Simulation summary

[revPBE] γ-Ag2WO4 (Fd-3m): a-axis length = 9.631 Å; vs expt.: a = 9.335 Å (powder X-ray diffraction)
[PBE+D3] Ce15B8N25 (R-3c, no. 167): a-axis length = 14.007 Å, unit-cell edge length c = 20.723 Å; vs expt.: a = 14.5, c = 21.155 Å (diffraction)
[r²SCAN+rVV10] KSb5S8 (Pc, no. 7): a-axis length = 8.183 Å, lattice parameter b = 19.437 Å, unit-cell edge length c = 12.074 Å, β = 131.16 °
[HSE] Ca3WO6 (P21/c): a-axis length = 5.528 Å, lattice parameter b = 5.803 Å, unit-cell edge length c = 9.707 Å; vs expt.: a = 5.54, b = 5.79 Å (powder XRD, on the paper's own axes)
[vdW-DF3-opt2] α-SnO: a-axis length = 3.837 Å, unit-cell edge length c = 4.846 Å; vs expt.: a = 3.79, c = 4.83 Å (romarchite)
[r²SCANh] Mn3B4 (Immm): a-axis length = 2.942 Å, lattice parameter b = 3.044 Å, unit-cell edge length c = 12.947 Å; vs expt.: a = 2.96, b = 3.032, c = 12.86 Å (diffraction, on the paper's own axes)
[rev-vdW-DF2] B2 ScPt (Pm-3m, no. 221): a-axis length = 3.279 Å; vs expt.: a = 3.27 Å (CsCl type)
[RPBE] CsCl-type CsAu (Pm-3m): a-axis length = 4.618 Å; vs expt.: a = 4.262 Å (diffraction)
[rev-vdW-DF2] Ti2AlN (P63/mmc): a-axis length = 2.980 Å, unit-cell edge length c = 13.578 Å; vs expt.: a = 2.999, c = 13.65 Å
[r²SCAN0] orthorhombic perovskite LaScO3: a-axis length = 5.772 Å, lattice parameter b = 8.065 Å, unit-cell edge length c = 5.656 Å; vs expt.: a = 5.794, b = 8.095, c = 5.678 Å (295 K, on the paper's own axes)
[LAK] YTe3 (Cmcm): a-axis length = 4.379 Å, lattice parameter b = 27.065 Å, unit-cell edge length c = 4.380 Å
[GGA-PBE] Cs2CuNbSe4 (Fddd): a-axis length = 5.823 Å, lattice parameter b = 14.981 Å, unit-cell edge length c = 26.163 Å; vs expt.: a = 5.804, b = 14.486, c = 25.418 Å (293 K, diffraction, on the paper's own axes)